{"compound": "AgLiCdSiSe3S", "space_group": "P1", "method": "hybrid DFT (HSE06)", "enthalpy of formation [eV per atom]": -0.7}
{"compound": "Eu2ZnIn3", "space_group": "Cm, No. 8", "method": "DFT (PBEsol)", "enthalpy of formation [eV per atom]": -0.5}
{"compound": "CoCrO4", "space_group": "Cmcm", "method": "WC", "remark": "doubtful: it includes the strain energy of another functional's geometry", "enthalpy of formation [eV per atom]": -1.5}
{"compound": "Ag4Hg2Sn2SeS7", "space_group": "P1, No. 1", "method": "DFT (r2SCAN)", "enthalpy of formation [eV per atom]": -0.3}
{"compound": "Y3BiC6N12", "space_group": "R3", "method": "MACE-MPA-0 (machine-learned potential)", "enthalpy of formation [eV per atom]": -0.7}
{"compound": "MgNi2Cu3", "space_group": "R-3m", "method": "BEEF-vdW", "remark": "doubtful: it includes the strain energy of another functional's geometry", "enthalpy of formation [eV per atom]": 0.0}
{"compound": "Sr3SSe2", "space_group": "P-3m1, No. 164", "method": "DFT (r2SCAN)", "enthalpy of formation [eV per atom]": -2.4}
{"compound": "HfTaSi", "space_group": "P4/mbm, No. 127", "method": "AM05", "enthalpy of formation [eV per atom]": -0.7}
{"compound": "Li2ZnSiSeSTe2", "space_group": "P1, No. 1", "method": "hybrid DFT (HSE06)", "enthalpy of formation [eV per atom]": -0.8}
{"compound": "Ti3Mo2Pt", "space_group": "P4/mmm, No. 123", "method": "BEEF-vdW", "remark": "doubtful: it includes the strain energy of another functional's geometry", "enthalpy of formation [eV per atom]": -0.4}
{"compound": "Na2ReI6", "space_group": "P-31m", "method": "DFT (r2SCAN)", "remark": "not the ground state; doubtful: it includes the strain energy of another functional's geometry", "enthalpy of formation [eV per atom]": -0.8}
{"compound": "CoCr2Te4", "space_group": "C2/m", "method": "DFT (LDA)", "remark": "doubtful: it includes the strain energy of another functional's geometry", "enthalpy of formation [eV per atom]": 0.1}
{"compound": "Li2Nb2Se3S", "space_group": "P3m1, No. 156", "method": "vdW-DF3-opt2", "remark": "doubtful: it includes the strain energy of another functional's geometry", "enthalpy of formation [eV per atom]": -1.2}
{"compound": "InGa2As2Sb", "space_group": "Imm2, No. 44", "method": "MS2", "remark": "doubtful: it includes the strain energy of another functional's geometry", "enthalpy of formation [eV per atom]": -0.2}
{"compound": "YZn3", "space_group": "Pnma, No. 62", "experiment": "formation enthalpy -158.2 kJ/mol (powder, 298 K, zinc vapour pressure by dew point)", "method": "PET-OMAD-S (machine-learned potential)", "enthalpy of formation [eV per atom]": -0.4}
{"compound": "Co3PdNi", "space_group": "Cmcm, No. 63", "method": "r²SCAN+rVV10", "remark": "doubtful: it includes the strain energy of another functional's geometry", "enthalpy of formation [eV per atom]": 0.0}
{"compound": "Mo2S2SeTe", "space_group": "Cm, No. 8", "method": "rev-vdW-DF2", "enthalpy of formation [eV per atom]": -0.7}
{"compound": "ZrGe3", "space_group": "Cmcm, No. 63", "method": "DFT (PBEsol)", "enthalpy of formation [eV per atom]": -0.5}
{"compound": "Sc2Cu2Sn", "space_group": "Cmmm", "method": "r²SCAN+SOC", "enthalpy of formation [eV per atom]": -0.5}
{"compound": "TiNi3Zn2", "space_group": "P-3m1, No. 164", "method": "BEEF-vdW", "remark": "doubtful: it includes the strain energy of another functional's geometry", "enthalpy of formation [eV per atom]": -0.3}
{"compound": "Al8N2P4SbAs", "space_group": "Amm2, No. 38", "method": "DFT (PBEsol)", "enthalpy of formation [eV per atom]": -0.5}
{"compound": "Zr6Cu2PN", "space_group": "C2/m, No. 12", "method": "TM", "remark": "doubtful: it includes the strain energy of another functional's geometry", "enthalpy of formation [eV per atom]": -0.7}
{"compound": "Ti3VC2N2", "space_group": "Cm, No. 8", "method": "MACE-MPA-0 (machine-learned potential)", "enthalpy of formation [eV per atom]": -1.2}
{"compound": "PtAgHg3Cu3", "space_group": "Pmmm, No. 47", "method": "SevenNet-0 (machine-learned potential)", "enthalpy of formation [eV per atom]": 0.1}
{"compound": "BaSr3O4", "space_group": "Amm2", "method": "optPBE-vdW", "enthalpy of formation [eV per atom]": -2.8}
{"compound": "Pd2Pt6In", "space_group": "Imm2, No. 44", "method": "DFT (r2SCAN)", "enthalpy of formation [eV per atom]": -0.2}
{"compound": "Sc5SiS4", "space_group": "I4/m", "method": "hybrid DFT (HSE06)", "enthalpy of formation [eV per atom]": -1.8}
{"compound": "TiO2-II", "experiment": "TiO2 (phase not stated): formation enthalpy -944.1 kJ/mol (298 K)", "method": "DFT (PBEsol)", "enthalpy of formation [eV per atom]": -3.2}
{"compound": "Cs6AgAu3I2", "space_group": "C2", "method": "hybrid DFT (HSE06)", "enthalpy of formation [eV per atom]": -0.7}
{"compound": "SnHfSe3", "space_group": "P21/m, No. 11", "method": "DFT (r2SCAN)", "remark": "doubtful: it includes the strain energy of another functional's geometry", "enthalpy of formation [eV per atom]": -1.0}
{"compound": "Hf3Zr3Al2C2", "space_group": "Cm, No. 8", "method": "r²SCAN+SOC", "remark": "doubtful: it includes the strain energy of another functional's geometry", "enthalpy of formation [eV per atom]": -0.7}
{"compound": "Hg6SeSTe4", "space_group": "Cm, No. 8", "method": "DFT (r2SCAN)", "remark": "doubtful", "enthalpy of formation [eV per atom]": -0.2}